Simulation summary

ScNbSi2 (Pmn21), (100) surface, 3.7 Å film by PBE => CBM depth below vacuum 4.07 eV
ScAl3O6 (#146) by MACE-MPA-0+D3(BJ) (machine-learned potential) => formation energy from the elements -3.34 eV atom⁻¹
Cs2SnBr2I4 (#44), (110) facet, 13.7 Å film by HSE06@PBE => theoretical energy gap 1.49 eV [experiment: Cs2SnBr2I4 (alloy, Fm-3m): band gap 1.4 eV (film, from diffuse reflectance spectra)]
Li3PS4 (I-42m), (100) surface, 5.6 Å film by PBE => mean NN distance 2.158 angstrom, film thickness measured between the outermost atomic centers 5.038 angstrom, smallest interatomic separation 2.011 angstrom
HfZrCN (#160), lead at the hafnium position (Pb_{Hf}), 1 in 7 by vdW-DF-cx (remark: doubtful: it includes the strain energy of another functional's geometry) => substitution energy E_sub 7.56 eV
Ti7CN6 (#166), zirconium at the titanium position (Zr_{Ti}) (site 4 of 4), 14.3% Zr by r2SCAN => a-axis length 3.038 angstrom, lattice parameter c 52.22 angstrom, mean dopant–neighbour distance over the 6 closest atoms 2.249 angstrom, change in cell volume per atom 3.866 %
FeCo2Pt (#12) by PET-OMat-S (machine-learned potential) => volume per atom 11.9 A^3/atom
4H hexagonal Ag, (0001) facet, 4.7 Å film by PBE+D2 (remark: doubtful) => electronic density of states near the Fermi level (within about 0.2 eV) 0.297 states/eV per atom